Calculated properties

formula; space group; system; theory; remark; result; measured
CdLiO2Rb; P3m1; -; PBEsol on HSE06 bands + SOC; -; "electron mobility averaged over all directions at 300 K 90.06 cm2/V·s; basal-plane component of the electron mobility tensor at 300 K 93.00 cm2/V·s; mobility of electrons parallel to the c axis at T = 300 K 84.19 cm2/V·s"; -
AgCuLaY; P4mm; -; SCAN+rVV10; -; volume 23.5 Å³/atom; -
Cu2Ga2S3Se; C2; -; PET-OMat-S (machine-learned potential); -; "G_Hill 33.45 GPa; VRH-averaged elastic modulus E 86.70 GPa; max. Γ phonon freq. (computed cell) 329.9 cm-1; energy relative to the composition-weighted average of CuGaSe2 and CuGaS2 in their I-42d forms 4.916 meV atom⁻¹; Poisson's ratio (Hill) 0.296; longitudinal sound velocity vl (polycrystalline) 5.008 km s⁻¹"; -
wurtzite BeO; P63mc; -0.75% biaxial strain in the (11-20) plane; PBE0; -; computed minimum vertical band gap 10.40 eV; unstrained BeO (wurtzite, P63mc): band gap 10.6 eV
FeNbO4; Cmmm; -; HSE06; not the ground state; volume 11.1 Å³/atom; FeNbO4 (P2/c): volume 10.82 Å³/atom (diffraction)
AlInO6Y2; Cm; -; r2SCAN+rVV10; -; computed minimum vertical band gap 3.298 eV; -
HfMg2N4Ti; P2/m; -; PET-OMAD-S (machine-learned potential); -; "G_Hill 142.8 GPa; VRH-averaged elastic modulus E 345.2 GPa; Poisson's ratio (Hill) 0.209; longitudinal sound velocity vl (polycrystalline) 7.668 km s⁻¹; S-wave velocity of the polycrystalline material 4.652 km s⁻¹; Debye temperature ΘD from the average sound velocity 700.8 K"; -
dhcp Pd; -; -; HSE12s; -; volume 14.9 Å³/atom; Pd (Fm-3m): volume 14.75 Å³/atom (diffraction)